At the r²SCAN level, the (010) surface of MgZn2Se3 [Imm2] shows a surface energy of 0.42 J/m2.
At the r²SCAN level, the (111) facet of Zr₄CoPd₄Pb₄ [No. 215] shows a surface energy of 1.48 J/m2.
According to r2SCAN+rVV10, RuTa₂O₇ [No. 62] has a largest atomic moment of 1.00 μB, a magnetisation of 0.00 T and a lead of parallel spins over the best other order of -169 meV per magnetic atom.
At the r²SCAN level, Mn₆O₆TeF₆ [No. 148] shows a density of 4.96 g/cm³, an energy above competing phases of 86 meV/atom and a cohesive energy of 4.55 eV/atom.
At the r2SCAN+rVV10 level, Pb2SnO4 [Pbam] shows a bulk modulus of 51 GPa. When Pb2SnO4 (Pbam) is measured, the bulk modulus is 36 GPa (orthorhombic ambient phase, high-pressure powder X-ray diffraction).
At the r²SCAN level, RuSbO₄ [No. 109] shows a largest altermagnetic splitting of 0.46 eV, a mean altermagnetic splitting of 0.091 eV and a lead of the best altermagnetic order over the best other of 1.9 meV per magnetic atom.
According to r2SCAN+U, CuFeO₂ (copper(I) ferrite) [No. 161] has an energy of formation of -1.10 eV/atom. As measured, CuFeO2 (R-3m) has a formation enthalpy of -512.9 kJ/mol (298 K, Kubaschewski's thermochemical tables).
According to r²SCAN, Cs2Ag4CdFe6F26 [C2/m] (remark: the magnetic order is undecided) has a net moment of 0.00 μB/atom.
According to r²SCAN, the (015) surface of Er3Ni4Ge4 [Immm] (no spin) has a work function of 3.92 eV.
At the r²SCAN level, Ca2MnAlSi2 [P-3m1] shows a density of 2.72 g/cm³, an energy above competing phases of 154 meV/atom, a cohesive energy of 3.75 eV/atom and a states at Fermi level of 0.36 per eV per atom.
At the r²SCAN level, K2Ba2SCl4 [P21/c] shows a density of 3.19 g/cm³, an energy above competing phases of 29 meV/atom and a cohesive energy of 4.04 eV/atom.
According to diffusion Monte Carlo on cohesion (with LDA's fixed nodes), K₄BeP₂ [No. 43] has a cohesive energy by diffusion Monte Carlo of 2.42 eV per atom.
At the PBEsol level, TiV8 [P-3m1] shows a net moment of 0.00 μB/atom.
At the a constant relaxation time in r2SCAN with spin-orbit coupling level, Ta₄Pt₅Ge₅ [No. 82] (temperature: 900, doping: 20) shows a Seebeck coefficient with 10²⁰ electrons per cm³ at 900 K from the bands alone of -272 μV/K and a Seebeck coefficient with 10²⁰ holes per cm³ at 900 K from the bands alone of 384 μV/K.
According to r²SCAN, Pr₂Cd₆O₈(O₂) [No. 12] has an energy of formation of -1.71 eV/atom.
According to r²SCAN, Sr₇LaTi₂V₆O₂₄ [No. 166] (remark: the magnetic order is undecided) has a net moment of 0.17 μB/atom.